First-principles data

Cl2Co, 2D form, uniaxial strain εxx = +4%, x ∥ shortest lattice vector; HSE06; calculated band gap: 3.69 eV
cinnabar-type HgTe, under biaxial strain of +1% in the (0001) plane; r2SCAN (remark: without LO-TO splitting); highest zone-center phonon: 178 cm⁻¹; vs experiment: HgTe (zinc blende, F-43m): highest zone-centre phonon = 116 cm⁻¹ (film, 1.5 K, resonant Raman scattering)
wurtzite MgTe, (0001) biaxial strain, ε∥ = +2%, ε⊥ = 0; PBE; calculated band gap: 2.13 eV; vs experiment: unstrained MgTe (β, wurtzite, P63mc): band gap = 3.49 eV (direct)
Al2NiRh (P4/mmm, tetragonal); PBEsol; volume: 12.5 Å³ per atom
AuZn (P63/mmc, hexagonal); MACE-MPA-0 (machine-learned potential); formation energy: -0.16 eV per atom; vs experiment: AuZn (Pm-3m): formation enthalpy = -46.1 kJ/mol, or -0.239 eV/atom (298 K)
AsFeNa (P4/nmm, tetragonal), under biaxial strain of -3% in the (001) plane; PBE; strain normal to the (001) plane: 3.071 %
CoTe4V (Cmmm, orthorhombic); LDA; formation energy: -0.11 eV per atom
C6Si5Sn (R3, rhombohedral); HSE06@PBE; calculated band gap: 3.26 eV
Hf5Si3 (P63/mcm, hexagonal); PET-OMAD-S (machine-learned potential); formation energy: -0.80 eV per atom; vs experiment: formation enthalpy = -559 kJ/mol (298 K)
O8Si3Ti (P-4m2, tetragonal), [001] axis strained uniaxially by +1%; rigid-ion Morse (force field); energy relative to the unstrained cell: 0.395 meV/atom; uniaxial stress, positive in tension: 0.698 GPa
ThB2C (R-3m); vdW-DF-cx (remark: doubtful: it includes the strain energy of another functional's geometry); formation energy: -0.59 eV per atom
Se3TeW2, 2D form, isotropic in-plane strain of +1%; LDA (VWN); calculated smallest direct gap: 1.300 eV
BaBrSb (Fmmm, orthorhombic); PBE; lattice constant a: 8.310 Å; lattice constant b: 9.593 Å; lattice constant c: 11.84 Å; density: 4.771 g/cm³; mean distance to the nearest neighbour: 3.115 Å
As2NbP2W (Cm, monoclinic), [001] axis strained uniaxially by +3%; PBEsol; volume: 16.4 Å³ per atom
Mn2HgSi (P4/mmm); r2SCAN; magnetic moment: 1.43 μB per atom
Al2PBi (R-3m), on the lattice of Al2PSb; SevenNet-l3i5 (machine-learned potential); lowest optical phonon at the zone centre (negative if imaginary): 75.23 cm⁻¹